Calculated properties

(11-20) hexagonal RbScO2 surface (space group P6_3/mmc), 4.9 Å film by r2SCAN meta-GGA (remark: doubtful: it includes the strain energy of another functional's geometry) → surface formation energy 1.03 J/m²
tetra-auricupride (AuCu), (110) surface plane, 16.0 Å film by DFT (PBEsol) → surface formation energy 1.40 J/m²
(100) orthorhombic PtSi surface (space group Pnma), 5.6 Å film by DFT (PBEsol) → D(E) averaged from about 0.2 eV below to about 0.2 eV above EF 0.555 states/eV per atom
orthorhombic ordered Ge0.375Si0.625 (space group Amm2), neutral Cu_i center, under +1% of biaxial strain in the (100) plane ({110} on the underlying cubic axes), 32-atom cell, Ge-rich by DFT (PBEsol) → defect formation enthalpy ΔHf 1.33 eV
trigonal Rb2HfF6 (space group P-3m1) by DFT (PBE) → εs 9.6
(11-20) trigonal ordered Cd0.5Zn0.5Se surface (space group P3m1), 4.1 Å film by HSE06@PBE → ionization potential 6.57 eV
rhombohedral InAlS3 (space group R32), Ge_Al center, 1 in 6 by DFT (PBEsol) → ΔE_sub 2.52 eV
Ge2BiSbTe5 (space group R3m), As substituting for Te (site 5 of 5), 20% As by r2SCAN+rVV10 → a-axis length 4.133 Å, lattice parameter c 53.70 Å, ⟨d⟩ from the doped site to its 3 NNs 2.592 Å, per-atom volume change ΔV/V0 -5.446 %
Sr2NF (space group R-3m) by DFT (PBE) → enthalpy of formation -1.83 eV per atom
orthorhombic Hf3Si3N8 (space group Imm2) by revTPSS → CBM effective mass 0.44 m_0
(11-20) rhombohedral ZnSnAsSb surface (space group R3m), 10.6 Å film by r2SCAN meta-GGA → conduction band minimum below the vacuum level 4.52 eV
(100) orthorhombic ordered Ba0.5Sr0.5F2 surface (space group Pmn2_1), 6.0 Å film by HSE06@PBE → conduction band minimum below the vacuum level 1.11 eV
TiO2(B) (space group C2/m) by Buckingham (force field) → cell volume per atom 11.9 Å3/atom [measured: TiO2 (P42/mnm): volume = 10.41 Å³/atom (diffraction)]
In (space group Im-3m), (001) surface, 11.5 Å film by revPBE → D(E) averaged from about 0.2 eV below to about 0.2 eV above EF 0.543 states/eV per atom
FeCo2Pt (space group Pmmm), neutral Co-on-Pt antisite, 32-atom cell, from the pure elements by r2SCAN+rVV10 (remark: doubtful: it includes the strain energy of another functional's geometry) → defect formation enthalpy ΔHf 0.32 eV
(100) orthorhombic RhTe2 surface (space group Pnnm), 5.4 Å film by DFT (PBEsol) → surface formation energy 1.12 J/m²